First-principles data

6H-PbI2 in P3m1, trigonal | GW (G₀W₀@PBEsol) | calculated minimum direct band gap 3.096 eV [lab value: PbI2 (P-3m1): band gap 2.55 eV (a direct gap, at about 4 K, from the exciton series)]
rhombohedral BaCuZn2 in R3m, rhombohedral | PET-OMAD-S (machine-learned potential) | heat of formation -0.14 eV per atom
trigonal BaZnO2 in P3121, trigonal, -1% [1-100] uniaxial strain | DFT-r2SCAN | strain-induced change in total energy 0.465 meV per atom | uniaxial stress (tension positive) -0.903 GPa
rutile SnO2 in P42/mnm, -0.75% biaxial strain in the (100) plane | rigid-ion Morse (force field) | strain-induced change in total energy 1.377 meV per atom | average of the two in-plane principal stresses (tension taken as positive) -2.477 GPa
hexagonal Ti2Sn in P63/mmc, hexagonal, biaxial ε_∥ = -3%, (0001) plane | PET-OMat-S (machine-learned potential) | strain-induced change in total energy 33.34 meV per atom | average of the two in-plane principal stresses (tension taken as positive) -10.26 GPa
cubic TaRhNi4 in F-43m, cubic, biaxial ε_∥ = -0.75%, (001) plane | DFT-r2SCAN | V/N 11.8 Å3/atom
hexagonal Ni2Ge in P63/mmc, hexagonal, biaxial ε_∥ = -1%, (0001) plane | DFT (LDA) (remark: without LO-TO splitting) | top zone-centre optical mode 324 cm⁻¹
tetragonal ordered Ca0.25Sr0.75S in P4/mmm, tetragonal | PET-OMat-S (machine-learned potential) | V/N 26.8 Å3/atom
Sr4ZnCdBi4 in Cm, +3.6% biaxial strain in the (001) plane | PBE0 (remark: doubtful) | calculated minimum direct band gap 0.805 eV
orthorhombic Ba6Sr2MgCa3 in Imm2, orthorhombic | optB88-vdW (remark: doubtful: it includes the strain energy of another functional's geometry) | enthalpy of mixing ΔH_mix from the F-43m end members Ba2SrCa and Ba2MgCa 11.16 meV per atom
rhombohedral InAl4As4Sb in R3m, rhombohedral, in the unit cell of InAl4P4Sb | DFT-r2SCAN | average nearest-neighbour interatomic distance 2.421 Å | ⟨d_NN⟩ (As site, 4-fold coordination) 2.444 Å
trigonal RbPbSbCl6 in P312, trigonal | r²SCANh | calculated minimum direct band gap 3.874 eV
cubic LaSrMg4 in F-43m, cubic | MACE-MPA-0 (machine-learned potential) | polycrystalline shear modulus in the Voigt-Reuss-Hill approximation 18.87 GPa | VRH-averaged elastic modulus E 46.21 GPa | elastic constant C11 52.20 GPa | elastic constant C12 15.85 GPa | elastic constant C44 19.34 GPa | ν_VRH 0.225
HgInPTe in R3m | DFT-r2SCAN | V/N 30.1 Å3/atom
monoclinic BaSr2CaSe4 in P2/m, monoclinic, -1% [100] uniaxial strain | DFT-PBEsol (remark: without LO-TO splitting) | top zone-centre optical mode 187 cm⁻¹
HfTiGe2Te2 in P4mm | DFT-PBEsol | mass per unit volume 8.784 g/cc | average nearest-neighbour interatomic distance 2.785 Å | lattice constant a 3.785 Å | lattice parameter c 8.271 Å | ⟨d_NN⟩ (Hf site, 9-fold coordination) 2.902 Å